Q: What does r²SCAN give for Ta6CrAl (Pm-3)?
A: The volume is 17.2 Å³/atom.

Q: What does r²SCAN give for monoclinic Au3Zn8 (C2/m, monoclinic)?
A: The volume is 14.8 Å³/atom.

Q: What does r²SCAN give for Ca2RhSnGe (C2/m)?
A: The volume is 23.4 Å³/atom.

Q: What does r2SCAN+rVV10 give for Na2LiY3Se6 (C2/m)?
A: The volume is 24.4 Å³/atom.

Q: What does r²SCAN give for monoclinic Ag8Zn2In (C2/m, monoclinic)?
A: The volume is 17.1 Å³/atom.

Task: estimate the r²SCAN result for orthorhombic La2PtCuGe4 (Amm2, orthorhombic).
Answer: volume 20.7 Å³/atom

Task: estimate the r²SCAN result for monoclinic Rb3PrPm2O6 (C2/m, monoclinic).
Answer: volume 18.8 Å³/atom

Task: estimate the r2SCAN+rVV10 result for PbBi6S10 (R-3m).
Answer: volume 26.1 Å³/atom

Task: estimate the r2SCAN+rVV10 result for monoclinic CsCdPbAs2 (C2/m, monoclinic).
Answer: volume 30.7 Å³/atom

Q: What does r2SCAN+rVV10 give for Ba4As2ICl (P2/m)?
A: The volume is 38.9 Å³/atom.

Task: estimate the r2SCAN+U result for triclinic Cr2NbV3(PO4)6 (P1, triclinic).
Answer: volume 12.5 Å³/atom

Q: What does r²SCAN give for hexagonal YCo3Zn2 (P6/mmm, hexagonal)?
A: The volume is 14.7 Å³/atom.

Q: What does r²SCAN give for orthorhombic LaPt2 (Cmcm, orthorhombic)?
A: The volume is 21.2 Å³/atom.
When LaPt2 (Fd-3m) is measured, the volume is 19.63 Å³/atom (diffraction).

Task: estimate the r2SCAN+U result for CuMg14CoO16 (Pmmm).
Answer: volume 9.3 Å³/atom

Task: estimate the r2SCAN+rVV10 result for C4H6CuN6S2 (P21/c).
Answer: volume 10.8 Å³/atom
Experiment gives it a volume of 11.22 Å³/atom (150 K, diffraction).

Q: What does r²SCAN give for Mn2NiIr9 (P4/mmm)?
A: The volume is 13.8 Å³/atom.

Q: What does r²SCAN give for hexagonal Hf3Mo3As2P (P-62m, hexagonal)?
A: The volume is 16.3 Å³/atom.

Task: estimate the r²SCAN result for orthorhombic BaCa2Ag4 (Immm, orthorhombic).
Answer: volume 28.1 Å³/atom

Q: What does r2SCAN+U give for tetragonal FePtO4 (I41md, tetragonal)?
A: The volume is 10.7 Å³/atom.

Task: estimate the r2SCAN+rVV10 result for monoclinic RbZnUTe3 (P21/m, monoclinic).
Answer: volume 36.5 Å³/atom

Task: estimate the r²SCAN result for La2Ag4ZnAl3 (P-4m2).
Answer: volume 21.3 Å³/atom

Task: estimate the r²SCAN result for rhombohedral Cs2Hg3ZnF12 (R-3m, rhombohedral).
Answer: volume 19.1 Å³/atom

Task: estimate the r²SCAN result for triclinic CsScTe3O8 (P-1, triclinic).
Answer: volume 18.2 Å³/atom

Q: What does r²SCAN give for orthorhombic YSc5Pd6 (Cmmm, orthorhombic)?
A: The volume is 18.5 Å³/atom.